DFT results

PET-MAD-S 1.6 (machine-learned potential) run on Ag2Mg in Immm, no. 71, uniaxially strained by -0.75% along [001] finished: V/N = 17.8 Å³/atom
DFT (r2SCAN) run on Sr2PbNbO6 in Fm-3m finished: V/N = 15.1 Å³/atom
PET-OMat-S (machine-learned potential) run on Ga4CrHf in Pmmm, no. 47 finished: V/N = 16.7 Å³/atom
PET-OMAD-S (machine-learned potential) run on ε-SnAg3, (001) in-plane biaxial strain of +0.8% finished: V/N = 18.2 Å³/atom; vs experiment: unstrained SnAg3 (Pmmn): volume = 18.49 Å³/atom (diffraction)
PBE+U run on potassium manganese fluoride in Imma, no. 74 finished: V/N = 15.3 Å³/atom; vs experiment: KMnF3 (Pm-3m): volume = 14.66 Å³/atom (190 K, diffraction)
PET-OMat-S (machine-learned potential) run on TaSiC2 in P3m1, no. 156 finished: V/N = 12.4 Å³/atom
r²SCAN+rVV10 run on CdCl2-type nickel chloride in R-3m, no. 166 finished: V/N = 19.7 Å³/atom; vs experiment: volume = 20.31 Å³/atom (diffraction)
optB88-vdW run on cubic germanium telluride finished: V/N = 28.5 Å³/atom; vs experiment: volume = 27.16 Å³/atom (diffraction)